First-principles data

trigonal Al<sub>5</sub>InN<sub>6</sub> [P31m, trigonal], +1.5% (0001) biaxial strain by HSE => computed smallest direct gap 3.951 eV
kagome LuMn<sub>6</sub>Sn<sub>6</sub>, +1% (0001) biaxial strain by GGA-PBE => magnetic moment 0.98 Bohr magnetons per atom
MgZnAsI [P3m1] by DFT-LDA => Hill shear modulus 5.58 GPa, modulus of elasticity (Hill average) 15.80 GPa, elastic constant C<sub>11</sub> 61.93 GPa, elastic constant C<sub>12</sub> 48.50 GPa, elastic constant C<sub>13</sub> 14.95 GPa
rhombohedral Si<sub>7</sub>Ge<sub>3</sub>Sn<sub>4</sub> [R3m, rhombohedral], +3% biaxial strain parallel to (10-10), zero out-of-plane strain by PET-OMAD-S (machine-learned potential) => energy relative to the unstrained structure 19.23 meV/atom, half-trace of the in-plane stress tensor (compression negative) 3.996 GPa
trigonal ScInTe<sub>3</sub> [P3m1, trigonal] by PET-OMAD-S+D3(BJ) (machine-learned potential) => wavenumber of the lowest-lying optical phonon at the Brillouin zone centre (negative if imaginary) 15.16 cm⁻¹
orthorhombic NbVN<sub>2</sub> [Pmm2, orthorhombic], +0.8% (001) biaxial strain by r²SCAN => computed band gap 0.00 eV
orthorhombic IrPtGe<sub>2</sub> [Pmn2<sub>1</sub>, orthorhombic] by r²SCAN => mean density of states in a window of roughly ±0.2 eV centred on E<sub>F</sub> 0.138 states/eV per atom
Mg3Zn5O8 [Amm2] by MACE-MPA-0 (machine-learned potential) => formation enthalpy -2.01 eV per atom
V2S3Se, sheet, +1% biaxial strain in its plane by GGA-PBEsol (remark: doubtful) => work function Φ 5.72 eV
WO3 [P4/nmm] by rSCAN (remark: doubtful: it includes the strain energy of another functional's geometry) => formation enthalpy -2.32 eV per atom; vs measured: WO3 (P21/c): formation enthalpy -842.9 kJ/mol, or -2.184 eV/atom
tetragonal Ge<sub>2</sub>SiN<sub>4</sub> [I-42d, tetragonal], uniaxially strained by +3% along [100], zero transverse strain by GGA-PBEsol => computed smallest direct gap 2.086 eV
B2TaNbO8 [I-4m2], +2% uniaxial strain along [110] by GGA-PBEsol (remark: doubtful: the result may have an error that comes from the set-up or the analysis) => electron effective mass m* 3.32 m0
tetragonal InAlSb<sub>2</sub> [P-4m2, tetragonal] by GGA-PBEsol => mass density 5.026 g/cm3, mean nearest-neighbour distance 2.716 Å
rhombohedral ZrRuN<sub>2</sub> [R-3m, rhombohedral], uniaxially strained by +3% along [11-20], zero transverse strain by GGA-PBEsol => wavenumber of the lowest-lying optical phonon at the Brillouin zone centre (negative if imaginary) 94.01 cm⁻¹
monoclinic WMoGeSi<sub>3</sub> [Cm, monoclinic], uniaxial [100] strain of +1.5% by MS2 => mean density of states in a window of roughly ±0.2 eV centred on E<sub>F</sub> 0.112 states/eV per atom
MnFeCoPt [Pmm2] by GGA-PBEsol => cell volume per atom 12.1 A^3/atom
MnFe2Co [Pmmm] by r²SCAN => mean density of states in a window of roughly ±0.2 eV centred on E<sub>F</sub> 0.596 states/eV per atom, average band velocity magnitude at E<sub>F</sub> 3.861 10⁵ m/s, spin polarization near the Fermi level -50.27 %, maximum site-projected spin moment 3.328 μ_B
Bi2Sb2S3Se3 [R3m], at 1 GPa by PBE+D3(BJ) => cell volume per atom 25.2 A^3/atom
monoclinic PtPdGeSi [Pm, monoclinic], uniaxial [100] strain of -1% by PET-OMat-S (machine-learned potential) => cell volume per atom 15.9 A^3/atom
cubic Sr<sub>2</sub>HfPbO<sub>6</sub> [Fm-3m, cubic] by MACE-MPA-0+D3(BJ) (machine-learned potential) => Hill shear modulus 77.17 GPa, modulus of elasticity (Hill average) 197.0 GPa, elastic constant C<sub>11</sub> 283.2 GPa, elastic constant C<sub>12</sub> 78.43 GPa, elastic constant C<sub>44</sub> 63.78 GPa, Poisson's ratio (Voigt–Reuss–Hill average) 0.276
orthorhombic CuCoPtNi [Pmmm, orthorhombic] by GGA-PBEsol => magnetic moment 0.67 Bohr magnetons per atom
Mg4CdO5 [I4/mmm] by SevenNet-l3i5 (machine-learned potential) => cell volume per atom 10.7 A^3/atom
rhombohedral LiCuH<sub>2</sub> [R-3m, rhombohedral], relaxed from C2/m by optB88-vdW (remark: doubtful: it includes the strain energy of another functional's geometry) => formation enthalpy -0.17 eV per atom
33R-silicon carbide, uniaxially strained by +3% along [11-20], zero transverse strain by GGA-PBEsol => directionally averaged hole effective mass (harmonic mean) 0.569 m0, energy relative to the unstrained structure 13.54 meV/atom, uniaxial tensile stress (negative in compression) 13.67 GPa; vs measured: unstrained SiC (4H, P63mc): hole mass 1 m_e (density-of-states)
cubic Ba<sub>2</sub>ZrFeO<sub>6</sub> [Fm-3m, cubic], under 12 GPa by GGA-PBEsol => magnetic moment 0.20 Bohr magnetons per atom
triclinic Re<sub>2</sub>O<sub>4</sub>Cl<sub>5</sub> [P1, triclinic], +1.5% (001) biaxial strain by HSE06@PBE => computed band gap 2.07 eV
monoclinic silver carbonate, [100], [010] shear strain component = +1.2% by HSE06@PBE => computed band gap 1.80 eV; vs measured: Ag2CO3 (P21/m): optical gap 2.36 eV (from a Tauc plot for an indirect gap, at an unstated temperature, by diffuse reflectance, on a powder)
orthorhombic AgGaS<sub>2</sub> (silver thiogallate) [Pmn2<sub>1</sub>, orthorhombic] by PET-OMAD-S (machine-learned potential) => formation enthalpy -0.43 eV per atom; vs measured: AgGaS2 (I-42d): formation enthalpy -302.8 kJ/mol (298 K, EMF)
CsBa2Co2F9 [R3m] by r²SCAN => computed band gap on the k-point mesh, which may exceed the true gap (0 if below 0.1 eV) 1.95 eV
rhombohedral Sb [R-3m], +0.75% biaxial strain in the (0001) plane by PET-MAD-S 1.6 (machine-learned potential) => cell volume per atom 31.9 A^3/atom; vs measured: unstrained Sb (R-3m): volume 30.14 Å³/atom (diffraction)
InGa2As3 [P3m1], +1.6% biaxial strain in the (10-10) plane, other dimensions held by PBE0 (remark: doubtful: the step to a band edge, which was taken from another method's bands, may not hold here) => computed band gap 0.94 eV
tetragonal Fe<sub>2</sub>CoPd [P4/mmm, tetragonal] by EAM (force field) => K<sub>0</sub> 156 GPa